CoPdGe2 (space group Pmn21), +1.5% uniaxial strain along [100]; PW91; volume: 15 Å^3/atom
gallium dichloride (space group Pnna); r²SCAN; volume: 28 Å^3/atom [experiment: volume = 27.92 Å³/atom (diffraction)]
AuCuSnBi (space group P3m1); rev-vdW-DF2; volume: 23 Å^3/atom
AgCu$_2$In (space group P3m1); GGA-PBEsol; volume: 16 Å^3/atom
Ge$_3$Si$_3$N$_8$ (space group Pm), uniaxially strained by +1% along [100]; GGA-PBE; volume: 12 Å^3/atom
vanadium nitride (space group P6$_3$/mmc), under biaxial strain of +1.5% in the (0001) plane; PET-OMat-S (machine-learned potential); volume: 9 Å^3/atom [experiment: unstrained VN (Fm-3m): volume = 8.77 Å³/atom (diffraction)]
HfTiTaN$_3$ (space group P$\bar{3}$m1), under biaxial strain of -1.5% in the (0001) plane; DFT-LDA; volume: 10 Å^3/atom
MnFe$_2$Ni$_9$ (space group P$\bar{3}$m1), under biaxial strain of -1.5% in the (0001) plane; SevenNet-0 (machine-learned potential); volume: 11 Å^3/atom
Sc$_2$TaNbN$_4$ (space group P3m1); GGA-PBE; volume: 11 Å^3/atom
RuCo$_2$Pd$_2$Si$_{10}$ (space group I4mm), under 12 GPa; MACE-MPA-0 (machine-learned potential); volume: 14 Å^3/atom
CSi$_3$ (space group R3m); GFN1-xTB (tight binding); volume: 16 Å^3/atom
Lu2TaNbO8 (space group Immm), -1.2% uniaxial strain along [001]; GGA-PBEsol; volume: 13 Å^3/atom
BaSrTi2O6 (space group P4/mmm), -1% biaxial strain in the (110) plane; rigid-ion Morse (force field); volume: 12 Å^3/atom
CuGaOSe (space group R3m), under 1.5 GPa; WC; volume: 16 Å^3/atom
CrNbS$_4$ (space group Cmmm); MACE-MPA-0 (machine-learned potential); volume: 19 Å^3/atom
Zr$_2$Nb$_4$C$_3$N$_3$ (space group P3m1); GGA-PBE; volume: 11 Å^3/atom
GeSiN$_2$O (space group Cm), under biaxial strain of -1.5% in the (100) plane; GGA-PBEsol; volume: 13 Å^3/atom
ZrTiI$_8$ (space group P2); PET-OMAD-S+D3(BJ) (machine-learned potential); volume: 34 Å^3/atom
MnFeCo (space group I4mm), uniaxially strained by -1% along [100]; GGA-PBEsol; volume: 11 Å^3/atom
InGaSe$_2$ (space group R3m); SevenNet-l3i5+D3(BJ) (machine-learned potential); volume: 27 Å^3/atom
WSSe (space group P-6m2), P-6m2 order with 5% unlike pairs; PBE+D3(BJ); volume: 19 Å^3/atom
GeSiO4 (space group P21), +3% uniaxial strain along [100]; PBE+D3(BJ); volume: 14 Å^3/atom
BaPbO3 (space group Imma), +0.5% uniaxial strain along [100]; r²SCAN; volume: 16 Å^3/atom [experiment: unstrained BaPbO3 (Imma): volume = 15.44 Å³/atom (diffraction)]
Pt$_2$Co$_2$GeSi$_3$ (space group Pm); PET-OMat-S (machine-learned potential); volume: 14 Å^3/atom